Q: What does GFN1-xTB (tight binding) give for C1 Si1 (space group P-6m2, no. 187)?
A: The density of states within about 0.2 eV of the Fermi level is 0.405 states/eV per atom, the mean Fermi velocity is 5.684 10⁵ m/s and the energy relative to the R3m structure is 1356 meV/atom.

Q: What does LDA give for Cr1 Mo1 O6 Sr2 (space group P4/mmm, no. 123) (remark: not the ground state)?
A: The density of states within about 0.2 eV of the Fermi level is 0.400 states/eV per atom and the spin polarisation near the Fermi level is 38.82 %.

Task: estimate the r2SCAN result for PbSi3CGe3 (space group R3m) (at 3 GPa).
Answer: density of states within about 0.2 eV of the Fermi level 0.126 states/eV per atom

Task: estimate the rVV10 result for Nb1 Pt1 S2 Se2 (space group C2/m, no. 12).
Answer: density of states within about 0.2 eV of the Fermi level 0.595 states/eV per atom

Q: What does rev-vdW-DF2 give for Se4 Ta1 W1 (space group P-6m2, no. 187)?
A: The density of states within about 0.2 eV of the Fermi level is 0.442 states/eV per atom.

Q: What does PBEsol give for Al4 Co2 Ir1 Ni1 (space group Pmmm, no. 47)?
A: The density of states within about 0.2 eV of the Fermi level is 0.457 states/eV per atom, the spin polarisation near the Fermi level is 11.02 % and the largest spin moment on one atom is 0.337 μB.

Task: estimate the revTPSS result for NiAs-type PtSb (-1% biaxial strain in the (11-20) plane).
Answer: density of states within about 0.2 eV of the Fermi level 0.460 states/eV per atom

Task: estimate the PBE result for ordered Hf0.5Ti0.5Mo (space group P2/m, no. 10) (at 6 GPa).
Answer: density of states within about 0.2 eV of the Fermi level 1.073 states/eV per atom

Task: estimate the LDA result for Au1 Cu1 Ni1 Sn1 (space group Pmn2_1, no. 31) (+1% uniaxial strain along [001]).
Answer: density of states within about 0.2 eV of the Fermi level 0.463 states/eV per atom

Task: estimate the PBEsol result for Mo1 Ru1 Si1 (space group F-43m, no. 216).
Answer: density of states within about 0.2 eV of the Fermi level 0.177 states/eV per atom and mean Fermi velocity 3.628 10⁵ m/s

Q: What does r2SCAN give for Al3 Mo1 (space group I4/mmm, no. 139)?
A: The density of states within about 0.2 eV of the Fermi level is 0.663 states/eV per atom and the mean Fermi velocity is 3.624 10⁵ m/s.

As measured, Cu (Fm-3m) has a shear modulus of 48.3 GPa (293 K, 99.9% purity), a Young's modulus of 129.8 GPa (298 K, OFHC grade), a C11 of 170 GPa (single crystal, 300 K, ultrasonic pulse-echo) and a C12 of 121 GPa (fcc, single crystal).
Q: What does PBEsol give for Cu (space group Fm-3m)?
A: The density of states within about 0.2 eV of the Fermi level is 0.296 states/eV per atom, the mean Fermi velocity is 10.98 10⁵ m/s, the shear modulus (Hill average) is 58.61 GPa, the Young's modulus (Hill average) is 157.3 GPa, the elastic constant C11 is 205.3 GPa and the elastic constant C12 is 145.6 GPa.

In the lab, Fe (Im-3m) shows an ordered moment of 2.2 μB (bcc, for Fe, 0 K, neutron diffraction).
Q: What does TPSS give for Fe (space group Im-3m, no. 229) (started as Fmmm)?
A: The density of states within about 0.2 eV of the Fermi level is 0.842 states/eV per atom, the mean Fermi velocity is 4.416 10⁵ m/s, the spin polarisation near the Fermi level is 47.95 % and the largest spin moment on one atom is 2.210 μB.

Task: estimate the PBEsol result for an isolated sheet of ordered ReS1.5Se0.5.
Answer: density of states within about 0.2 eV of the Fermi level 0.283 states/eV per atom

Task: estimate the LDA result for KWN2F (space group P4/mmm) (on the lattice of RbWN2F).
Answer: density of states within about 0.2 eV of the Fermi level 0.345 states/eV per atom

Task: estimate the optB88-vdW result for WC-type NbN (-1.5% biaxial strain in the (0001) plane).
Answer: density of states within about 0.2 eV of the Fermi level 0.105 states/eV per atom

Q: What does WC give for Mo1 N2 Ti1 (space group P4/mmm, no. 123)?
A: The density of states within about 0.2 eV of the Fermi level is 0.606 states/eV per atom and the mean Fermi velocity is 5.367 10⁵ m/s.

Task: estimate the AM05 result for Au3 Sn1 (space group P-6m2, no. 187) (at 10 GPa).
Answer: density of states within about 0.2 eV of the Fermi level 0.305 states/eV per atom and mean Fermi velocity 11.38 10⁵ m/s

Task: estimate the PBEsol result for In2 Li1 Rh1 (space group Fm-3m, no. 225).
Answer: density of states within about 0.2 eV of the Fermi level 0.369 states/eV per atom and mean Fermi velocity 9.025 10⁵ m/s

Q: What does PBEsol give for N2 Nb1 V1 (space group P-3m1, no. 164) (on the lattice of VMoN2)?
A: The density of states within about 0.2 eV of the Fermi level is 0.422 states/eV per atom and the mean Fermi velocity is 2.890 10⁵ m/s.

Task: estimate the PBEsol result for ordered Hf0.5Ti0.5B (space group Pmc2_1, no. 26) (+1% uniaxial strain along [100]).
Answer: density of states within about 0.2 eV of the Fermi level 0.501 states/eV per atom, energy relative to the unstrained cell 1.684 meV/atom and uniaxial stress, positive in tension 4.668 GPa

Task: estimate the PBEsol result for C1 Cr2 N3 Ta2 (space group C2/m, no. 12).
Answer: density of states within about 0.2 eV of the Fermi level 0.373 states/eV per atom

Task: estimate the optB86b-vdW result for TaMoS2Te2 (space group P3m1) (+2.4% biaxial strain in the (0001) plane).
Answer: density of states within about 0.2 eV of the Fermi level 0.551 states/eV per atom

Task: estimate the rev-vdW-DF2+U result for ordered Zn0.5Cd0.5O (space group P4/mmm, no. 123) (+3.6% biaxial strain in the (100) plane, other dimensions held).
Answer: density of states within about 0.2 eV of the Fermi level 0.129 states/eV per atom, energy relative to the unstrained cell 28.49 meV/atom and mean in-plane stress, positive in tension 10.41 GPa

Q: What does r2SCAN give for Co3 Hf1 P2 (space group P6/mmm, no. 191)?
A: The density of states within about 0.2 eV of the Fermi level is 0.653 states/eV per atom, the spin polarisation near the Fermi level is 50.98 % and the largest spin moment on one atom is 0.434 μB.

Q: What does LDA (VWN) give for Al2 Cu1 Ni1 (space group P4mm, no. 99) (on the lattice of PtCuAl2)?
A: The density of states within about 0.2 eV of the Fermi level is 0.459 states/eV per atom and the mean Fermi velocity is 6.540 10⁵ m/s.

Task: estimate the PBEsol result for As3 Sb1 Ta5 (space group Cm, no. 8) (+1% biaxial strain in the (001) plane).
Answer: density of states within about 0.2 eV of the Fermi level 0.349 states/eV per atom, energy relative to the unstrained cell 3.093 meV/atom and mean in-plane stress, positive in tension 2.556 GPa

Task: estimate the WC result for Ba1 Ge1 Ni2 Pb1 (space group I4mm, no. 107).
Answer: density of states within about 0.2 eV of the Fermi level 0.683 states/eV per atom

As measured, Fe3Pt (ordered fcc, Pm-3m) at ambient pressure has an ordered moment of 2.7 μB (for Fe).
Q: What does PBE give for L12-ordered Fe3Pt (at 9 GPa)?
A: The density of states within about 0.2 eV of the Fermi level is 1.087 states/eV per atom, the spin polarisation near the Fermi level is -47.17 % and the largest spin moment on one atom is 2.632 μB.

Task: estimate the PBEsol+SOC result for hcp Ag (space group P63/mmc).
Answer: density of states within about 0.2 eV of the Fermi level 0.289 states/eV per atom and mean Fermi velocity 13.17 10⁵ m/s

Q: What does LDA give for Ga6 Nb1 V1 (space group C2/m, no. 12)?
A: The density of states within about 0.2 eV of the Fermi level is 0.221 states/eV per atom.

Q: What does WC give for a sheet of MoReSe4 (+1% biaxial strain in its plane)?
A: The density of states within about 0.2 eV of the Fermi level is 0.447 states/eV per atom.